Within MACE-MPA-0 (machine-learned potential), HfZrSr2O6 in Fm-3m, cubic is found to have an atomic volume of 14.5 A^3/atom.
W2Hf5 in R-3m, rhombohedral was studied in HISS, where its atomic volume equals 20.7 A^3/atom.
Within SevenNet-l3i5 (machine-learned potential), Ni2Au7 in P-31m, trigonal is found to have an atomic volume of 17.0 A^3/atom.
ZnO in P3m1, trigonal was studied in r²SCAN, where its atomic volume equals 11.9 A^3/atom. Experimentally, ZnO (P63mc) has a volume of 11.90 Å³/atom (298 K, diffraction).
Gd2B3C2 in Cmmm (+0.75% uniaxial strain along [001]) was studied in r²SCAN, where its atomic volume equals 12.5 A^3/atom.
AgTiF6 in P-1, triclinic was studied in GGA-PBEsol, where its atomic volume equals 14.1 A^3/atom. When it is measured, the volume is 14.10 Å³/atom (diffraction).
Within SevenNet-l3i5 (machine-learned potential), CaRb2Cl2Br2 in I4/mmm, tetragonal is found to have an atomic volume of 36.6 A^3/atom.
Within PET-OMat-S (machine-learned potential), CuNi2Al4Co in P4mm, tetragonal is found to have an atomic volume of 12.2 A^3/atom.